First-principles data

ZrHf₂S₂Te₃Se (space group No. 8); DFT (LDA); density of states within about 0.4 eV of the Fermi level 0.222 states/eV per atom
MoHfGe (space group No. 62), biaxially strained by +4.5% in the (100) plane; DFT (r2SCAN); density of states within about 0.4 eV of the Fermi level 0.458 states/eV per atom; energy relative to the unstrained cell 62.01 meV/atom; mean in-plane stress, positive in tension 12.06 GPa
IrSiGe (space group No. 31); hybrid DFT (HSE06); density of states within about 0.4 eV of the Fermi level 0.268 states/eV per atom; highest zone-centre vibration of the computed cell 448.9 cm⁻¹; energy of mixing from IrGe2 and IrSi2 in the Pnnm structure -9.702 meV/atom
Be₃Cd₃S₅Te (space group No. 156); PBEsol+D3; density of states within about 0.4 eV of the Fermi level 0.064 states/eV per atom
CoTi₂N (space group No. 63); DFT (r2SCAN); density of states within about 0.4 eV of the Fermi level 0.785 states/eV per atom; highest zone-centre vibration of the computed cell 584.4 cm⁻¹
RhNiCa₂ (space group No. 71); WC; density of states within about 0.4 eV of the Fermi level 0.571 states/eV per atom
SnPb₅S₅Te (space group No. 156), biaxially strained by -3% in the (112̄0) plane; rVV10; density of states within about 0.4 eV of the Fermi level 0.083 states/eV per atom
AuPtAg₁₀ (space group No. 69); HSE12s; density of states within about 0.4 eV of the Fermi level 0.231 states/eV per atom
Co4HfNbSi4 (space group Cmmm); DFT (r2SCAN); density of states within about 0.4 eV of the Fermi level 0.479 states/eV per atom; highest zone-centre vibration of the computed cell 546.7 cm⁻¹; energy of mixing from Co2HfSi2 and Co2NbSi2 in the I4/mmm structure 3.033 meV/atom
Ga₄NP₂As (space group No. 25); DFT (LDA); density of states within about 0.4 eV of the Fermi level 0.029 states/eV per atom
Ge₂SiC (space group No. 156); PBEsol+D3; density of states within about 0.4 eV of the Fermi level 0.153 states/eV per atom
NiCo₂RuSi₈ (space group No. 123), biaxially strained by +3% in the (001) plane; DFT (r2SCAN); density of states within about 0.4 eV of the Fermi level 0.357 states/eV per atom; mean in-plane stress, positive in tension 4.126 GPa
Ir₂VTiO₈ (space group No. 71); TM; density of states within about 0.4 eV of the Fermi level 0.419 states/eV per atom; spin polarisation near the Fermi level 21.82 %; largest spin moment on one atom 0.751 μB
ZrTiSi2 (space group Pmc21); DFT (LDA); density of states within about 0.4 eV of the Fermi level 0.367 states/eV per atom
PtMgSrSi₂ (space group No. 22); hybrid DFT (HSE06); density of states within about 0.4 eV of the Fermi level 0.275 states/eV per atom; highest zone-centre vibration of the computed cell 403.5 cm⁻¹
La2Pt2Cd (space group C2/m); DFT (r2SCAN); density of states within about 0.4 eV of the Fermi level 0.645 states/eV per atom; highest zone-centre vibration of the computed cell 149.7 cm⁻¹
WMoZr₂Ge₄Si₄ (space group No. 21); WC; density of states within about 0.4 eV of the Fermi level 0.260 states/eV per atom
LuLaH₄ (space group No. 123), SL with (m, n) = (1, 1); DFT-PBEsol; density of states within about 0.4 eV of the Fermi level 0.269 states/eV per atom; shear modulus (Hill average) 45.36 GPa; Young's modulus (Hill average) 114.3 GPa; Drude plasma energy (mean over directions) 3.976 eV; Drude plasma energy (in the basal plane) 3.979 eV; Drude plasma energy (along c) 3.969 eV
cobalt carbodiimide (space group No. 194); DFT (r2SCAN) (remark: doubtful: a missing or small moment may come from starting with too little spin, or none); density of states within about 0.4 eV of the Fermi level 0.355 states/eV per atom
HgZnRh₄Nb₂ (space group No. 65); DFT-PBEsol; density of states within about 0.4 eV of the Fermi level 0.429 states/eV per atom; shear modulus (Hill average) 84.13 GPa; Young's modulus (Hill average) 224.9 GPa; highest zone-centre vibration of the computed cell 230.0 cm⁻¹; energy of mixing from NbRh2Zn and NbRh2Hg in the I4/mmm structure 12.61 meV/atom; Poisson's ratio (Hill average) 0.337
WVNb (space group No. 164); TPSS; density of states within about 0.4 eV of the Fermi level 1.109 states/eV per atom
In₇N₃As₃Sb (space group No. 44), -2.4% axial strain in the [001] direction; hybrid DFT (HSE06); density of states within about 0.4 eV of the Fermi level 0.076 states/eV per atom; energy relative to the unstrained cell 1.363 meV/atom; uniaxial stress, positive in tension -0.680 GPa
Ni₃Ru₃Mo₂NbW₃ (space group No. 2); hybrid DFT (HSE06) (remark: doubtful: the average over energy may be far from the value at the Fermi level itself, and can even change the other way); density of states within about 0.4 eV of the Fermi level 0.462 states/eV per atom
NbCu (space group P2/m); vdW-DF3-opt2; density of states within about 0.4 eV of the Fermi level 0.828 states/eV per atom
In₂CdPd₉ (space group No. 164); revTPSS; density of states within about 0.4 eV of the Fermi level 0.841 states/eV per atom
Pb₃GeTe₈ (space group No. 89); optB86b-vdW; density of states within about 0.4 eV of the Fermi level 0.209 states/eV per atom
Pt₄InHf₅ (space group No. 12); DFT-PBEsol; density of states within about 0.4 eV of the Fermi level 0.760 states/eV per atom; shear modulus (Hill average) 35.62 GPa; Young's modulus (Hill average) 98.55 GPa; highest zone-centre vibration of the computed cell 170.3 cm⁻¹; energy of mixing from Hf3Pt2 and In3Pt2 in the P-3m1 structure -66.10 meV/atom; Poisson's ratio (Hill average) 0.383
ZnLaSr₄ (space group No. 123); vdW-DF2; density of states within about 0.4 eV of the Fermi level 1.418 states/eV per atom
Ti₂MgO₄ (space group No. 227), +2% uniaxial deformation along [001], cell otherwise fixed; DFT (r2SCAN); density of states within about 0.4 eV of the Fermi level 0.611 states/eV per atom; energy relative to the unstrained cell 3.406 meV/atom; uniaxial stress, positive in tension 4.994 GPa
Al₂Ga₄NSb₅ (space group No. 156); DFT (r2SCAN); density of states within about 0.4 eV of the Fermi level 0.115 states/eV per atom
AlB2-type magnesium diboride (space group No. 191); AM05; density of states within about 0.4 eV of the Fermi level 0.227 states/eV per atom; Drude plasma energy (mean over directions) 7.158 eV; Drude plasma energy (in the basal plane) 7.299 eV; Drude plasma energy (along c) 6.868 eV; resistivity times mean free path, ρλ (mean over directions) 8.896 10⁻¹⁶ Ω m²; resistivity times mean free path, ρλ (in the basal plane) 8.265 10⁻¹⁶ Ω m²; vs lab value: plasma energy 6.3 eV (in the basal plane, 295 K, ellipsometry and reflectivity), plasma energy 6.3 eV (roughly, along c, from the spectral weight below 1.7 eV, at room temperature, by ellipsometry and reflectivity, on a single crystal)
NiCoTe₄ (space group No. 10); rVV10; density of states within about 0.4 eV of the Fermi level 0.546 states/eV per atom